Compound & Space group & System & Method & Result & observed \\
\hline
6H-Ba4Ta2O9 & No. 176 & +2.4% isotropic strain within the (0001) plane & DFT-r2SCAN & energy relative to the unstrained cell 8.985 meV/atom; mean in-plane stress, positive in tension 3.332 GPa & - \\
Ti8CN3 & No. 21 & +2% isotropic strain within the (001) plane & DFT-PBEsol & longest distance from C to its first shell of neighbours 2.086 Å; strain normal to the (001) plane -1.517 % & - \\
ordered In0.5Al0.5P0.25As0.75 & No. 25 & - & DFT-PBEsol & energy of formation -0.32 eV per atom & - \\
clausthalite (lead selenide) & - & pressurized to 1 GPa & DFT-PBE & volume 29.4 Å³ per atom & PbSe (Fm-3m) at ambient pressure: volume 28.71 Å³/atom (diffraction) \\